Calculated properties

At the DFT-PBEsol level, MoGe2C3 (P3m1) shows a calculated energy gap of 0.00 eV.
According to DFT-r2SCAN, the tin sulfide SnS2 (Pnnm, orthorhombic) has a softest optical mode frequency at q = 0 (negative if unstable) of -133.4 1/cm.
At the rev-vdW-DF2 level, the cobalt zirconium tantalum silicide Co4ZrTaSi4 (Cmmm, orthorhombic) (ε_biax = +1.6% in the (001) plane) shows an average volume per atom of 13.3 Å³ per atom.
According to PET-OMAD-S (machine-learned potential), Ba2AuO2F (R-3m) (remark: without LO-TO splitting) has an ω_max(Γ) of 580 1/cm.
At the SevenNet-l3i5 (machine-learned potential) level, Cd4Pb2Se3STe2 (C2) shows an average volume per atom of 34.7 Å³ per atom.
At the DFT-r2SCAN level, Ta2VC2Si (I4mm, tetragonal) shows a formation energy of -0.39 eV atom⁻¹.
According to MVS, Sn7C (Pmm2) (+0.75% uniaxial strain along [001]) has a N(E) within ~0.2 eV of EF of 0.084 states/eV per atom.
According to DFT-PBEsol, Gd5AsSb4 (I4/mmm) has a N(E) within ~0.2 eV of EF of 0.144 states/eV per atom, a DOS spin polarization near EF of 17.54 %, a maximum site-projected spin moment of 6.793 μ_B, a polycrystalline shear modulus in the Voigt-Reuss-Hill approximation of 37.10 GPa, an aggregate Young's modulus Y (VRH) of 93.23 GPa and an elastic constant C11 of 110.8 GPa.
At the PET-MAD-S 1.6 (machine-learned potential) level, SrTaIr2Al intermetallic (I-4m2, tetragonal) shows an elastic constant C44 of 53.19 GPa, a Poisson's ratio (Hill) of 0.314, a longitudinal wave speed cL in a polycrystal of 4.168 km s⁻¹, a transverse elastic wave velocity in the polycrystal of 2.169 km s⁻¹ and a Debye characteristic temperature from elastic data of 265.2 K.
According to EAM (force field), MoNiCu intermetallic (P-6m2, hexagonal) (remark: without LO-TO splitting) has an ω_max(Γ) of 246 1/cm.
At the DFT-PBEsol level, ordered In0.5Ga0.5P0.5Sb0.5 (R3m, rhombohedral) (remark: without LO-TO splitting) shows an ω_max(Γ) of 337 1/cm.
According to DFT (LDA), In4BiSb2Se (I-42m, tetragonal) has a softest optical mode frequency at q = 0 (negative if unstable) of 31.85 1/cm.
At the DFT-r2SCAN level, ordered Mg0.2Hg0.8S0.2Te0.8 (I-4m2, tetragonal) (under an applied pressure of 6 GPa) shows an a of 4.439 angstrom, a unit-cell parameter c of 30.10 angstrom, a density ρ of 7.666 g/cm3, an average distance from each atom to its closest neighbor of 2.657 angstrom, a minimum first-shell coordination distance d_min of Hg of 2.536 angstrom and a distance from Hg to its farthest first-shell neighbor of 2.746 angstrom.
At the EAM (force field) level, Ni2CuAl3 intermetallic (Cmmm, orthorhombic) shows a softest optical mode frequency at q = 0 (negative if unstable) of -26.50 1/cm.
According to r²SCAN50, SiC (Pnnm, orthorhombic) has a calculated energy gap of 3.53 eV. As measured, SiC (4H, P63mc) has a band gap of 3.2 eV (scanning tunnelling spectroscopy).
At the DFT-PBEsol level, B-V2O5 shows a softest optical mode frequency at q = 0 (negative if unstable) of 112.3 1/cm, an average ε∞ of 9.142 and an orientationally averaged refractive index in the long-wavelength limit of 3.024. In experiments on V2O5 (Pmmn), the electronic permittivity is 4 and the refractive index is 2.42.